Relaxed structures from a DFT study of Bi on Be's site in BeO (P63mc)

They can include metastable forms and reference structures, such as a clean host or a free molecule. Learned potentials proposed many of the starting structures, and made any amorphous part.

A periodic cell (Be51BiO52, charge +2, net moment 1 μB), relaxed in HSE06 with forces of up to 0.16 eV/Å left:
104
Lattice="6.7271 6.991 0 -2.6908 9.3213 0 4.0363 2.3303 8.741" pbc="T T T"
Be 1.427 4.013 0.006
Be 5.288 6.081 0.009
Be -1.276 8.407 0.005
Be 3.882 8.556 0.006
Be 0.165 10.857 0.008
Be 2.731 10.885 0.003
Be 5.311 11.024 0.006
Be 1.334 13.166 0.005
Be 4.008 13.233 0.004
O 1.333 3.873 1.644
O -0.002 6.213 1.642
O 2.694 6.215 1.649
O 5.369 6.226 1.647
O 1.341 8.545 1.642
O 4.048 8.541 1.639
O -1.348 8.56 1.639
O -0.012 10.863 1.646
O 2.706 10.875 1.649
O 5.398 10.875 1.64
O 4.026 13.218 1.65
O 4.024 3.871 1.656
O 6.723 8.545 2.023
Be 2.689 3.102 2.201
Be 4.016 5.421 2.196
Be 1.345 5.457 2.185
Be 0.012 7.757 2.191
Be 2.674 7.767 2.188
Be 1.367 10.086 2.185
Be 4.041 10.102 2.195
Be 2.689 12.427 2.189
Be 5.378 12.451 2.188
Be 4.032 14.76 2.191
Be 5.29 7.721 2.318
Be -1.263 10.043 2.321
Be 6.723 10.201 2.322
O 1.344 5.444 3.816
O 4.034 5.426 3.85
O -0.002 7.763 3.827
O 2.685 7.778 3.822
O 1.347 10.093 3.815
O 4.045 10.094 3.826
O 2.685 12.43 3.847
O 5.382 12.431 3.821
O 4.04 14.766 3.82
O 2.69 3.105 3.854
O 8.097 7.744 3.9
O 5.351 7.754 3.898
O 6.722 10.133 3.901
Be 4.035 3.879 4.344
Be 2.674 6.232 4.34
Be 2.693 10.853 4.337
Be 4.052 13.215 4.338
Be 1.34 3.912 4.374
Be 5.395 6.204 4.373
Be 1.336 8.543 4.362
Be 4.016 8.549 4.392
Be 6.727 8.547 4.399
Be 0.017 10.855 4.374
Be 5.363 10.893 4.393
Be 6.727 13.207 4.362
Be 5.389 15.51 4.396
O 2.67 6.242 5.979
O 5.41 6.223 5.999
O 4.032 8.539 6.026
O 9.414 8.517 6
O 1.333 8.552 6.013
O 6.734 8.554 6.029
O 2.691 10.84 5.977
O 5.363 10.884 6.027
O 8.051 10.897 5.999
O 4.067 13.212 5.979
O 6.738 13.21 6.013
O 5.379 15.516 6.032
O 4.036 3.884 6.128
Be 2.593 3.053 6.423
Be 4.033 5.552 6.414
Be 2.791 12.367 6.403
Be 8.056 7.738 6.546
Be 2.671 7.798 6.539
Be 5.393 7.788 6.543
Be 1.341 10.09 6.53
Be 4.042 10.077 6.543
Be 6.7 10.106 6.543
Be 5.413 12.431 6.54
Be 8.072 12.445 6.529
Be 4.045 14.749 6.537
Be 6.729 14.756 6.552
O 4.034 5.806 8.08
O 9.096 9.915 8.086
O 3.017 12.236 8.07
O 6.694 5.395 8.213
O 8.025 7.695 8.208
O 2.65 7.845 8.201
O 5.411 7.815 8.201
O 4.061 10.048 8.198
O 6.671 10.103 8.199
O 5.471 12.425 8.203
O 8.121 12.424 8.205
O 6.727 14.759 8.213
O 8.056 17.133 8.207
Bi 4.048 3.879 8.713
Be 4.049 8.541 8.738
Be 6.723 8.561 8.74
Be 5.368 10.864 8.738

A periodic cell (Be51BiO52, charge +1), relaxed in HSE06:
104
Lattice="6.7271 6.991 0 -2.6908 9.3213 0 4.0363 2.3303 8.741" pbc="T T T"
Bi 0.016 1.554 0.014
Be 0.011 6.206 0
Be 2.689 6.23 0.002
Be 1.333 8.535 -0.001
Be 2.74 10.883 0.009
Be 1.327 13.16 0.009
Be 4.006 13.244 0.01
O -0.003 6.212 1.649
O 1.34 8.545 1.648
O 4.05 8.54 1.645
O -1.348 8.564 1.644
O 5.4 10.875 1.647
O 1.33 3.872 1.651
O 4.024 3.869 1.661
O 2.695 6.216 1.655
O 5.369 6.23 1.653
O -0.015 10.859 1.652
O 2.708 10.876 1.657
O 4.025 13.22 1.657
O 6.722 8.545 2.138
Be 2.684 3.098 2.2
Be 1.343 5.449 2.186
Be 4.022 5.424 2.198
Be 0.005 7.762 2.191
Be 2.681 7.769 2.189
Be 1.36 10.089 2.186
Be 4.047 10.098 2.193
Be 2.688 12.429 2.195
Be 5.379 12.444 2.19
Be 4.032 14.769 2.189
Be 5.317 7.738 2.341
Be -1.292 10.06 2.343
Be 6.722 10.167 2.342
O 1.346 5.446 3.819
O -0.002 7.76 3.833
O 2.681 7.779 3.826
O 1.351 10.093 3.819
O 4.048 10.093 3.833
O 2.685 12.43 3.849
O 5.38 12.434 3.826
O 4.039 14.769 3.824
O 2.686 3.102 3.857
O 4.031 5.423 3.852
O 5.328 7.743 3.93
O 8.115 7.732 3.931
O 6.72 10.156 3.931
Be 2.676 6.232 4.346
Be 2.695 10.854 4.343
Be 4.05 13.217 4.343
Be 1.342 3.916 4.387
Be 4.032 3.877 4.375
Be 5.387 6.2 4.385
Be 1.336 8.544 4.366
Be 4.011 8.546 4.405
Be 6.725 8.547 4.381
Be 0.021 10.856 4.387
Be 5.363 10.898 4.405
Be 6.729 13.206 4.366
Be 5.391 15.508 4.406
O 2.666 6.246 5.976
O 5.415 6.22 6.002
O 4.028 8.54 6.038
O 9.419 8.514 6.004
O 1.332 8.552 6.017
O 6.734 8.554 6.032
O 2.691 10.834 5.974
O 5.359 10.886 6.039
O 8.051 10.904 6.004
O 4.073 13.215 5.974
O 6.738 13.21 6.016
O 5.38 15.51 6.04
O 4.036 3.883 6.112
Be 2.799 12.363 6.443
Be 4.033 5.558 6.456
Be 5.395 7.784 6.549
Be 9.317 10.042 6.466
Be 1.341 10.095 6.539
Be 6.704 10.106 6.549
Be 8.077 12.444 6.539
Be 4.041 14.744 6.546
Be 8.058 7.739 6.55
Be 2.67 7.795 6.551
Be 4.038 10.08 6.557
Be 5.411 12.434 6.551
Be 6.728 14.755 6.56
O 3.065 12.209 8.04
O 4.029 5.858 8.054
O 9.059 9.892 8.066
O 6.694 5.393 8.214
O 8.019 7.681 8.211
O 5.419 7.823 8.208
O 2.638 7.856 8.208
O 4.067 10.033 8.208
O 6.66 10.103 8.205
O 5.487 12.428 8.211
O 8.122 12.428 8.207
O 6.728 14.759 8.217
O 8.056 17.135 8.209
Be 5.433 6.335 8.733
Be 9.314 8.437 8.737
Be 2.772 10.765 8.731
Be 7.94 10.865 8.733
Be 4.182 13.165 8.734
Be 9.374 13.349 8.735

A periodic cell (Be51BiO52, net moment 1 μB), relaxed in HSE06 with forces of up to 0.22 eV/Å left:
104
Lattice="6.7271 6.991 0 -2.6908 9.3213 0 4.0363 2.3303 8.741" pbc="T T T"
Be 0.013 6.199 0.002
Be 2.705 6.24 0.001
Be 2.731 10.887 0.005
Be 1.326 13.151 0.006
Be 4.015 13.236 0.007
Bi -0.107 1.619 0.123
O 1.327 3.87 1.653
O 4.024 3.872 1.662
O 0 6.211 1.655
O 2.694 6.215 1.659
O 5.369 6.237 1.653
O 1.336 8.543 1.65
O 4.021 8.536 1.674
O -1.344 8.557 1.651
O -0.007 10.861 1.66
O 2.706 10.879 1.659
O 5.389 10.899 1.675
O 4.022 13.225 1.658
Be 2.683 3.093 2.193
Be 1.343 5.444 2.183
Be 4.025 5.426 2.194
Be 0 7.764 2.184
Be 2.672 7.769 2.193
O 6.72 8.548 2.239
Be 1.356 10.091 2.177
Be 4.044 10.099 2.195
Be 2.687 12.43 2.192
Be 5.374 12.451 2.192
Be 4.034 14.777 2.178
Be -1.295 10.062 2.323
Be 5.303 7.745 2.358
Be 6.712 10.177 2.36
O 1.346 5.448 3.82
O 4.031 5.42 3.846
O 0.001 7.756 3.832
O 2.676 7.775 3.835
O 1.358 10.086 3.812
O 4.05 10.093 3.839
O 2.685 12.429 3.841
O 5.378 12.442 3.83
O 4.04 14.773 3.816
O 2.686 3.1 3.852
O 5.309 7.736 3.948
O 8.132 7.719 3.933
O 6.719 10.18 3.951
Be 2.679 6.227 4.347
Be 2.694 10.855 4.342
Be 4.045 13.222 4.342
Be 1.349 3.919 4.392
Be 4.032 3.875 4.384
Be 5.387 6.196 4.384
Be 1.336 8.54 4.367
Be 4.004 8.547 4.417
Be 6.731 8.547 4.353
Be 0.028 10.849 4.378
Be 5.359 10.907 4.416
Be 6.727 13.206 4.367
Be 5.395 15.506 4.403
O 2.669 6.242 5.971
O 5.429 6.222 5.988
O 1.335 8.54 6.014
O 4.028 8.541 6.048
O 6.74 8.556 6.024
O 2.686 10.825 5.958
O 5.358 10.887 6.047
O 8.057 10.905 6.003
O 4.073 13.223 5.957
O 6.731 13.208 6.01
O 5.387 15.51 6.036
O 6.737 17.822 5.984
O 4.034 3.884 6.088
Be 2.611 3.042 6.465
Be 4.049 5.544 6.457
Be 8.064 7.741 6.549
Be 1.347 10.089 6.536
Be 2.789 12.367 6.469
Be 8.074 12.446 6.538
Be 4.044 14.741 6.543
Be 2.675 7.784 6.563
Be 5.401 7.785 6.551
Be 4.03 10.09 6.574
Be 6.713 10.108 6.556
Be 5.394 12.437 6.564
Be 6.73 14.751 6.562
O 4.08 5.903 8.011
O 9.045 9.822 8.018
O 3.102 12.184 7.982
O 6.711 5.4 8.202
O 8.021 7.664 8.211
O 2.641 7.84 8.215
O 5.441 7.837 8.21
O 4.065 10.021 8.219
O 6.667 10.117 8.211
O 5.482 12.439 8.217
O 8.088 12.451 8.184
O 6.728 14.762 8.215
O 8.06 17.108 8.197
Be 5.445 6.327 8.714
Be 9.332 8.429 8.716
Be 2.76 10.819 8.71
Be 5.366 10.873 8.737
Be 7.992 10.868 8.727
Be 4.121 13.151 8.714
Be 9.397 13.303 8.73

A periodic cell (Be51BiO52, charge -1), relaxed in HSE06 with forces of up to 0.24 eV/Å left:
104
Lattice="6.7271 6.991 0 -2.6908 9.3213 0 4.0363 2.3303 8.741" pbc="T T T"
Be 0.012 6.178 0.005
Be 2.718 6.255 0
Be 4.055 8.577 0.003
Be 2.722 10.898 0.002
Be 5.373 10.875 0.003
Be 1.323 13.149 0.001
Be 4.029 13.224 0.002
Bi -0.172 1.66 0.171
O 5.365 6.246 1.649
O -1.342 8.552 1.65
O 1.32 3.869 1.654
O 4.02 3.874 1.659
O -0.001 6.208 1.662
O 2.69 6.216 1.665
O 1.327 8.543 1.651
O 3.98 8.539 1.723
O -0.003 10.863 1.662
O 2.702 10.886 1.664
O 5.369 10.929 1.719
O 4.015 13.233 1.657
Be 2.676 3.09 2.186
Be 1.34 5.44 2.18
Be 4.024 5.431 2.186
Be -0.006 7.766 2.179
Be 2.655 7.772 2.203
Be 1.351 10.093 2.17
Be 4.039 10.104 2.208
Be 2.683 12.434 2.188
Be 5.366 12.462 2.199
Be 4.033 14.788 2.167
O 6.709 8.557 2.314
Be -1.312 10.073 2.291
Be 5.284 7.764 2.363
Be 6.691 10.186 2.369
O 2.681 3.1 3.847
O 1.345 5.449 3.819
O 4.028 5.42 3.84
O 0.001 7.756 3.832
O 2.666 7.77 3.848
O 1.359 10.081 3.807
O 2.684 12.43 3.835
O 5.373 12.452 3.838
O 4.037 14.781 3.807
O 8.139 7.713 3.926
O 4.049 10.094 3.854
O 5.29 7.733 3.958
O 6.716 10.199 3.964
Be 6.73 8.55 4.327
Be 2.692 10.851 4.34
Be 4.042 13.231 4.337
Be 1.348 3.922 4.399
Be 4.031 3.873 4.383
Be 2.676 6.225 4.354
Be 5.384 6.198 4.38
Be 1.334 8.537 4.372
Be 3.995 8.547 4.431
Be 0.028 10.842 4.365
Be 5.355 10.915 4.431
Be 6.722 13.209 4.369
Be 5.395 15.511 4.397
O 2.677 10.809 5.941
O 4.076 13.237 5.938
O 2.673 6.236 5.97
O 5.44 6.224 5.975
O 1.336 8.53 6.018
O 6.743 8.56 6.023
O 8.065 10.908 6.002
O 6.722 13.21 6.003
O 5.39 15.514 6.03
O 6.743 17.809 5.963
O 4.038 3.881 6.064
O 4.027 8.54 6.06
O 5.36 10.888 6.06
Be 2.628 3.033 6.46
Be 4.062 5.533 6.456
Be 8.068 7.747 6.546
Be 1.349 10.083 6.533
Be 2.795 12.36 6.466
Be 8.065 12.451 6.538
Be 4.046 14.742 6.538
Be 2.68 7.77 6.583
Be 5.406 7.785 6.556
Be 4.026 10.099 6.595
Be 6.727 10.113 6.575
Be 5.379 12.438 6.582
Be 6.728 14.75 6.564
O 3.193 12.124 7.909
O 4.117 5.922 7.976
O 9.052 9.773 7.975
O 6.722 5.398 8.192
O 8.022 7.656 8.211
O 2.646 7.811 8.228
O 5.458 7.84 8.215
O 4.074 9.994 8.233
O 6.695 10.13 8.224
O 5.488 12.45 8.229
O 8.042 12.487 8.157
O 6.725 14.772 8.214
O 8.07 17.09 8.189
Be 5.454 6.314 8.699
Be 9.348 8.425 8.697
Be 2.762 10.847 8.693
Be 5.378 10.874 8.732
Be 4.08 13.135 8.698

A periodic cell (Be51BiO52, charge -2, net moment 1 μB), relaxed in HSE06 with forces of up to 0.34 eV/Å left:
104
Lattice="6.7271 6.991 0 -2.6908 9.3213 0 4.0363 2.3303 8.741" pbc="T T T"
Be 2.743 10.88 0.001
Bi -0.074 1.516 0.279
O 1.342 3.885 1.669
O 4.021 3.854 1.655
O 0.002 6.196 1.662
O 2.694 6.214 1.668
O 5.342 6.191 1.693
O -1.321 8.506 1.699
O 1.33 8.535 1.659
O 3.99 8.535 1.704
O 0.013 10.849 1.67
O 2.71 10.874 1.662
O 5.366 10.919 1.718
O 4.015 13.219 1.659
Be 2.676 3.081 2.182
Be 1.346 5.435 2.172
Be 4.017 5.406 2.191
Be 0.003 7.74 2.19
Be 2.665 7.768 2.194
Be 1.36 10.084 2.172
Be 4.048 10.094 2.203
Be 2.686 12.423 2.183
Be 5.368 12.448 2.19
Be 4.032 14.769 2.179
Be 5.286 7.728 2.345
Be -1.291 10.035 2.311
Be 6.702 10.174 2.324
O 6.726 8.54 2.426
O 2.68 3.087 3.843
O 4.017 5.402 3.842
O 1.346 5.452 3.811
O 0.014 7.737 3.847
O 2.667 7.768 3.839
O 1.371 10.071 3.809
O 2.687 12.421 3.831
O 5.375 12.45 3.834
O 4.041 14.772 3.815
O 8.178 7.685 3.942
O 4.052 10.085 3.852
O 5.258 7.71 3.956
O 6.711 10.224 3.953
Be 6.727 8.545 4.246
Be 2.671 6.221 4.345
Be 2.699 10.842 4.338
Be 4.048 13.227 4.33
Be 1.341 3.925 4.38
Be 4.026 3.863 4.379
Be 5.38 6.185 4.376
Be 1.341 8.526 4.378
Be 3.993 8.537 4.438
Be 0.04 10.835 4.373
Be 5.359 10.911 4.427
Be 6.727 13.196 4.375
Be 5.408 15.496 4.408
O 2.653 6.23 5.944
O 2.677 10.81 5.936
O 4.085 13.239 5.921
O 4.041 3.873 6.04
O 5.455 6.211 5.957
O 1.342 8.522 6.017
O 6.743 8.555 6.011
O 8.052 10.918 5.972
O 6.721 13.203 6.012
O 5.402 15.512 6.037
O 6.755 17.815 5.964
O 4.024 8.536 6.066
O 5.35 10.886 6.059
Be 4.054 5.529 6.449
Be 2.788 12.375 6.438
Be 2.62 3.055 6.452
Be 1.35 10.076 6.536
Be 8.072 12.44 6.535
Be 4.053 14.744 6.534
Be 2.689 7.747 6.603
Be 5.405 7.767 6.56
Be 8.075 7.761 6.551
Be 4.014 10.099 6.608
Be 6.724 10.101 6.562
Be 5.373 12.433 6.586
Be 6.735 14.745 6.57
O 4.084 5.966 7.897
O 8.983 9.83 7.927
O 3.2 12.169 7.875
O 6.737 5.413 8.182
O 8.041 7.675 8.216
O 2.636 7.812 8.238
O 5.461 7.835 8.219
O 4.046 10.013 8.24
O 6.659 10.123 8.218
O 5.494 12.446 8.233
O 8.074 12.447 8.167
O 6.73 14.755 8.217
O 8.056 17.071 8.173
Be 5.398 6.266 8.684
Be 4.039 8.512 8.738
Be 9.385 8.51 8.705
Be 6.753 8.573 8.739
Be 2.678 10.924 8.718
Be 5.353 10.868 8.735
Be 8.062 10.876 8.713
Be 9.47 13.138 8.738
Be 4.082 13.163 8.691
Be 5.367 15.496 8.734
Be 8.065 15.551 8.74

A periodic cell (Be51BiO52, charge -3), relaxed in HSE06 with forces of up to 0.10 eV/Å left:
104
Lattice="6.7271 6.991 0 -2.6908 9.3213 0 4.0363 2.3303 8.741" pbc="T T T"
Be 2.726 10.871 0.001
Bi 0.006 1.545 0.316
O 4.024 3.85 1.662
O 1.365 3.917 1.713
O 0.004 6.195 1.666
O 2.7 6.222 1.67
O 5.34 6.175 1.714
O -1.315 8.498 1.709
O 1.331 8.531 1.666
O 3.989 8.54 1.704
O 0.049 10.851 1.719
O 2.722 10.871 1.666
O 5.371 10.918 1.71
O 4.017 13.221 1.664
Be 2.682 3.085 2.196
Be 1.355 5.449 2.178
Be 4.018 5.404 2.188
Be 0.007 7.737 2.192
Be 2.673 7.772 2.189
Be 1.375 10.079 2.175
Be 4.061 10.089 2.199
Be 2.688 12.421 2.178
Be 5.372 12.445 2.185
Be 4.032 14.772 2.183
Be 5.306 7.732 2.301
Be -1.277 10.042 2.305
Be 6.723 10.173 2.307
O 6.731 8.54 2.454
O 4.014 5.4 3.844
O 1.34 5.465 3.815
O 2.669 7.772 3.839
O 1.383 10.064 3.811
O 2.69 12.419 3.827
O 5.374 12.45 3.833
O 4.046 14.77 3.818
O 2.686 3.088 3.853
O 0.015 7.736 3.853
O 5.256 7.707 3.949
O 8.186 7.679 3.945
O 4.059 10.086 3.851
O 6.709 10.232 3.95
Be 6.727 8.544 4.23
Be 2.667 6.226 4.335
Be 2.704 10.835 4.333
Be 4.05 13.228 4.33
Be 1.336 3.932 4.371
Be 4.026 3.864 4.38
Be 5.38 6.19 4.369
Be 1.344 8.523 4.383
Be 4 8.533 4.435
Be 0.047 10.828 4.369
Be 5.363 10.911 4.432
Be 6.722 13.198 4.383
Be 5.411 15.499 4.417
O 2.635 6.234 5.922
O 5.454 6.21 5.948
O 2.679 10.796 5.92
O 4.081 13.241 5.917
O 6.767 17.804 5.949
O 4.041 3.875 6.025
O 1.343 8.515 6.019
O 6.743 8.555 6.017
O 8.04 10.935 5.95
O 6.71 13.203 6.02
O 5.403 15.517 6.041
O 4.027 8.532 6.066
O 5.348 10.886 6.063
Be 2.609 3.055 6.433
Be 4.041 5.531 6.427
Be 2.777 12.367 6.413
Be 1.35 10.072 6.531
Be 8.066 12.439 6.532
Be 4.052 14.749 6.534
Be 2.697 7.74 6.61
Be 5.406 7.758 6.585
Be 8.083 7.781 6.58
Be 4.016 10.099 6.619
Be 6.736 10.098 6.585
Be 5.354 12.43 6.612
Be 6.73 14.746 6.575
O 4.035 6.02 7.842
O 8.908 9.804 7.848
O 3.203 12.12 7.827
O 6.752 5.42 8.164
O 8.05 7.671 8.233
O 2.622 7.824 8.243
O 5.456 7.813 8.236
O 4.044 10.003 8.248
O 6.643 10.126 8.233
O 5.471 12.449 8.246
O 8.069 12.45 8.163
O 6.729 14.75 8.219
O 8.057 17.063 8.163
Be 5.352 6.151 8.705
Be 4.046 8.502 8.737
Be 6.755 8.563 8.732
Be 9.443 8.604 8.715
Be 2.655 10.926 8.713
Be 5.346 10.875 8.738
Be 8.124 10.87 8.705
Be 9.462 13.139 8.721
Be 3.945 13.191 8.721
Be 5.366 15.5 8.733
Be 8.054 15.556 8.74

A periodic cell (Be51BiO52, charge -4, net moment 1 μB), relaxed in HSE06 with forces of up to 0.24 eV/Å left:
104
Lattice="6.7271 6.991 0 -2.6908 9.3213 0 4.0363 2.3303 8.741" pbc="T T T"
Be 0.013 6.149 0
Be 1.289 8.554 0.002
Be 2.74 10.874 0.01
Be 4.008 13.234 0.007
Bi -0.003 1.541 0.186
O 4.026 3.844 1.667
O 1.374 3.923 1.702
O 0.006 6.188 1.675
O 2.703 6.23 1.674
O 5.34 6.166 1.704
O -1.316 8.484 1.704
O 1.323 8.532 1.676
O 3.979 8.547 1.699
O 0.06 10.852 1.711
O 2.727 10.873 1.675
O 5.362 10.924 1.708
O 4.015 13.223 1.672
Be 2.677 3.08 2.189
Be 1.359 5.446 2.18
Be 4.02 5.408 2.181
Be 0.002 7.735 2.196
Be 2.674 7.776 2.192
Be 5.343 7.754 2.235
Be -1.316 10.064 2.239
Be 1.374 10.081 2.178
Be 4.064 10.088 2.202
Be 6.724 10.131 2.243
Be 2.691 12.421 2.181
Be 5.372 12.443 2.189
Be 4.03 14.776 2.183
O 6.728 8.541 2.517
O 2.678 3.085 3.834
O 4.013 5.404 3.826
O 1.345 5.468 3.817
O 2.664 7.774 3.842
O 1.388 10.065 3.814
O 2.697 12.414 3.819
O 5.37 12.454 3.837
O 4.043 14.769 3.818
O 0.015 7.73 3.857
O 5.236 7.697 3.942
O 4.059 10.087 3.854
O 6.711 10.256 3.944
O 5.516 16.988 3.935
Be 6.725 8.544 4.165
Be 4.023 3.863 4.347
Be 2.673 6.225 4.34
Be 2.706 10.837 4.341
Be 4.046 13.229 4.337
Be 1.335 3.928 4.373
Be 5.373 6.196 4.369
Be 1.343 8.524 4.388
Be 4.004 8.53 4.438
Be 0.042 10.829 4.368
Be 5.371 10.91 4.435
Be 6.723 13.194 4.389
Be 5.412 15.505 4.416
O 4.044 3.874 5.949
O 2.64 6.229 5.926
O 2.674 10.8 5.925
O 4.075 13.241 5.921
O 5.452 6.204 5.951
O 1.343 8.514 6.022
O 6.743 8.555 6.03
O 8.051 10.937 5.956
O 6.711 13.202 6.023
O 5.405 15.514 6.042
O 6.772 17.811 5.951
O 4.026 8.535 6.071
O 5.348 10.887 6.068
Be 2.629 3.066 6.477
Be 4.045 5.511 6.471
Be 1.348 10.076 6.536
Be 2.759 12.378 6.455
Be 8.071 12.438 6.538
Be 4.05 14.748 6.536
Be 2.707 7.733 6.629
Be 5.409 7.758 6.594
Be 8.081 7.792 6.592
Be 4.014 10.107 6.637
Be 6.745 10.093 6.598
Be 5.344 12.426 6.633
Be 6.73 14.745 6.579
O 4.036 6.145 7.844
O 8.794 9.742 7.848
O 3.312 12.055 7.825
O 6.757 5.416 8.165
O 8.046 7.638 8.244
O 5.485 7.832 8.246
O 6.61 10.144 8.246
O 8.073 12.457 8.168
O 6.731 14.748 8.224
O 8.05 17.06 8.166
O 2.598 7.844 8.256
O 4.045 9.968 8.263
O 5.503 12.459 8.259
Be 5.354 6.163 8.706
Be 6.772 8.578 8.732
Be 9.441 8.61 8.719
Be 2.656 10.925 8.716
Be 8.113 10.867 8.708
Be 9.471 13.13 8.73
Be 3.929 13.19 8.729
Be 5.365 15.485 8.738

A periodic cell (Be51BiO52, charge -5), relaxed in HSE06 with forces of up to 0.13 eV/Å left:
104
Lattice="6.7271 6.991 0 -2.6908 9.3213 0 4.0363 2.3303 8.741" pbc="T T T"
Bi 0.028 1.507 0.007
Be 2.772 10.889 0.004
O 1.373 3.918 1.667
O 4.032 3.853 1.658
O 0.007 6.174 1.676
O 2.705 6.241 1.655
O 5.355 6.173 1.673
O -1.317 8.47 1.692
O 1.314 8.545 1.675
O 3.98 8.559 1.677
O 0.072 10.865 1.685
O 2.736 10.879 1.669
O 5.37 10.914 1.692
O 4.02 13.22 1.662
Be 5.394 7.789 2.117
Be -1.367 10.103 2.06
Be 2.675 3.083 2.171
Be 1.365 5.441 2.169
Be 4.029 5.433 2.156
Be 0.001 7.736 2.191
Be 2.674 7.784 2.179
Be 1.371 10.092 2.177
Be 4.065 10.093 2.2
Be 6.73 10.111 2.196
Be 2.698 12.423 2.172
Be 5.373 12.436 2.189
Be 4.031 14.775 2.179
O 6.732 8.562 2.513
O 2.663 3.087 3.799
O 4.012 5.433 3.778
O 1.348 5.473 3.808
O 0.015 7.737 3.849
O 2.665 7.786 3.83
O 1.386 10.078 3.812
O 2.701 12.419 3.789
O 5.363 12.461 3.837
O 4.037 14.772 3.813
O 5.241 7.712 3.937
O 8.195 7.68 3.944
O 4.056 10.1 3.852
O 6.712 10.272 3.94
Be 6.733 8.542 4.115
Be 4.014 3.881 4.276
Be 2.679 6.231 4.332
Be 1.339 3.928 4.377
Be 5.367 6.214 4.358
Be 1.342 8.536 4.38
Be 4.014 8.538 4.431
Be 0.024 10.841 4.368
Be 2.699 10.861 4.356
Be 5.376 10.914 4.438
Be 4.028 13.233 4.355
Be 6.72 13.2 4.384
Be 5.406 15.526 4.402
O 4.019 3.92 5.812
O 2.64 6.245 5.921
O 5.449 6.215 5.947
O 2.659 10.822 5.941
O 4.055 13.251 5.94
O 1.339 8.523 6.01
O 8.056 10.948 5.963
O 6.709 13.211 6.012
O 5.406 15.52 6.033
O 6.767 17.836 5.963
O 4.021 8.551 6.064
O 6.736 8.563 6.05
O 5.349 10.892 6.065
Be 4.05 5.481 6.494
Be 1.34 10.093 6.53
Be 8.075 12.447 6.528
Be 4.046 14.755 6.527
Be 2.683 3.104 6.553
Be 2.712 7.74 6.626
Be 5.406 7.767 6.584
Be 8.079 7.81 6.591
Be 4.004 10.134 6.649
Be 6.753 10.098 6.599
Be 2.673 12.425 6.574
Be 5.318 12.425 6.649
Be 6.728 14.751 6.568
O 4.044 6.218 7.85
O 3.462 11.972 7.845
O 8.683 9.703 7.872
O 6.763 5.417 8.159
O 8.052 7.609 8.241
O 5.518 7.841 8.238
O 6.564 10.176 8.244
O 8.093 12.458 8.164
O 6.739 14.754 8.218
O 8.044 17.055 8.159
O 2.575 7.844 8.255
O 4.04 9.906 8.265
O 5.558 12.488 8.259
Be 5.373 6.196 8.683
Be 4.054 8.438 8.731
Be 6.792 8.602 8.709
Be 9.426 8.602 8.705
Be 2.676 10.899 8.711
Be 5.282 10.909 8.727
Be 8.061 10.867 8.7
Be 9.48 13.14 8.718
Be 3.939 13.187 8.726
Be 5.369 15.471 8.731
Be 8.039 15.574 8.739

A periodic cell (Be51BiO52, charge +3), relaxed in DD-RSH-CAM with forces of up to 0.46 eV/Å left:
104
Lattice="6.7271 6.991 0 -2.6908 9.3213 0 4.0363 2.3303 8.741" pbc="T T T"
Be 1.452 4.027 0.037
Be 5.297 6.053 0.037
Be 0.015 6.213 0.006
Be 2.683 6.234 0.003
Be -1.278 8.38 0.04
Be 1.332 8.532 0.005
Be 3.857 8.571 0.041
Be 0.181 10.878 0.037
Be 2.718 10.884 0.003
Be 5.285 11.03 0.04
Be 1.342 13.174 0.003
Be 4.014 13.224 0.003
O 2.705 10.873 1.648
O 4.031 13.215 1.649
O 1.344 3.886 1.653
O 4.027 3.873 1.668
O 0.001 6.215 1.651
O 2.69 6.219 1.652
O 5.367 6.213 1.653
O -1.346 8.542 1.651
O 1.341 8.545 1.651
O 4.032 8.544 1.653
O 0.002 10.866 1.653
O 5.385 10.886 1.652
O 6.724 8.544 1.813
Be 2.681 3.097 2.183
Be 4.01 5.438 2.175
Be 1.344 5.467 2.197
Be 0.019 7.752 2.205
Be 2.664 7.766 2.202
Be 1.374 10.082 2.196
Be 4.034 10.104 2.207
Be 2.708 12.417 2.163
Be 5.382 12.459 2.2
Be 4.035 14.75 2.203
Be 5.275 7.714 2.281
Be -1.246 10.03 2.282
Be 6.721 10.219 2.281
O 2.693 3.106 3.847
O 1.343 5.442 3.828
O 4.035 5.428 3.845
O 0 7.766 3.838
O 2.688 7.771 3.833
O 1.347 10.093 3.826
O 4.039 10.095 3.833
O 2.687 12.43 3.842
O 5.382 12.431 3.832
O 4.039 14.761 3.829
O 5.37 7.761 3.857
O 8.083 7.758 3.858
O 6.725 10.115 3.856
Be 4.038 3.879 4.095
Be 2.666 6.233 4.346
Be 2.691 10.847 4.343
Be 4.059 13.216 4.343
Be 1.33 3.91 4.364
Be 5.405 6.213 4.362
Be 1.339 8.541 4.368
Be 4.022 8.549 4.384
Be 6.727 8.548 4.386
Be 0.013 10.848 4.363
Be 5.365 10.886 4.383
Be 6.725 13.21 4.368
Be 5.388 15.517 4.384
O 2.678 6.237 5.992
O 5.4 6.225 6
O 4.034 8.54 6.023
O 9.408 8.523 6
O 1.335 8.556 6.02
O 6.731 8.551 6.02
O 2.692 10.853 5.991
O 5.37 10.88 6.022
O 8.053 10.888 5.999
O 4.061 13.206 5.993
O 6.74 13.208 6.02
O 5.376 15.52 6.026
O 4.034 3.883 6.362
Be 4.034 5.573 6.404
Be 9.299 10.031 6.409
Be 2.808 12.359 6.398
Be 8.049 7.735 6.543
Be 2.673 7.803 6.541
Be 5.391 7.795 6.54
Be 1.34 10.089 6.53
Be 4.048 10.076 6.541
Be 6.696 10.101 6.54
Be 5.42 12.426 6.541
Be 8.07 12.443 6.532
Be 4.047 14.752 6.533
Be 6.729 14.757 6.551
O 6.694 5.403 8.219
O 4.04 5.763 8.156
O 8.032 7.707 8.21
O 2.659 7.83 8.206
O 5.408 7.81 8.201
O 9.129 9.934 8.158
O 4.057 10.056 8.201
O 6.678 10.103 8.201
O 2.97 12.266 8.156
O 5.452 12.424 8.207
O 8.12 12.418 8.214
O 6.727 14.758 8.217
O 8.06 17.135 8.215
Bi 4.039 3.877 8.582
